formula  symmetry  case  theory  remark  result  expt.
Sn2Sb2SeTe4  Cm, #8  -  DFT (PBE)  -  formation energy -0.18 eV/atom  -
TaVN2  Amm2, #38  -  DFT (PBE)  -  density of states within about 0.2 eV of the Fermi level 0.106 states/eV per atom  -
CoAl3  P4/mmm  +2.4% biaxial strain in the (001) plane, other dimensions held  r2SCAN meta-GGA  -  density of states within about 0.2 eV of the Fermi level 0.450 states/eV per atom; mean Fermi velocity 5.765 10⁵ m/s; energy relative to the unstrained cell 14.94 meV/atom; mean in-plane stress, positive in tension 6.781 GPa  -
Hf2TiNb2N5  I4mm, #107  -  WC  -  computed band gap 0.00 eV  -
SnCdTeSe  Cm, #8  -  DFT (PBE)  -  formation energy -0.36 eV/atom  -
La2ScAlO6  P4/mmm, #123  at 2 gigapascals  mBJ  doubtful  hole mass (harmonic mean over directions) 0.857 m_e  -
Cd4ZnHgTe6  Pm, #6  +1.5% uniaxial deformation along [010]  r²SCAN+D3(BJ)  -  hole mass (harmonic mean over directions) 0.188 m_e  -
TaIrO4  P2_1/c, #14  -  DFT (PBE)  -  volume 10.5 Å³/atom  -
NbAl5  P6_322, #182  +1.6% uniaxial deformation along [0001]  DFT (PBE)  -  volume 16.5 Å³/atom  -
Ga2AlAs3  Imm2  -  GW (G₀W₀@PBE)  -  computed smallest direct gap 1.802 eV  -
ScN  P6_3/mmc, #194  -  DFT (PBE)  -  mean electron effective mass 0.37 m_e  -
AlB2-type YSi2  -  -  PET-OMAD-S (machine-learned potential)  -  volume 18.6 Å³/atom  volume = 17.71 Å³/atom (diffraction)
TlNaBa2I6  P4/mmm  -  DFT (PBEsol)  -  lowest optical phonon at the zone centre (negative if imaginary) -73.55 cm⁻¹  -
Fe5Co4Pd  P4/m, #83  -  EAM (force field)  -  elastic constant C44 121.4 GPa; Poisson's ratio (Hill average) 0.340; longitudinal speed of sound in a polycrystal 5.578 km/s; transverse speed of sound in a polycrystal 2.747 km/s; elastic Debye temperature 404.7 K  -
Mg2CdZn2O5  R3m, #160  R3m configuration, 20% heteroatomic pairs  DFT (PBE)  -  energy relative to the R3m order with 40% unlike pairs -2.445 meV/atom  -
TiSiO4  P2  -  revPBE  doubtful  hole mass (harmonic mean over directions) 2.233 m_e  -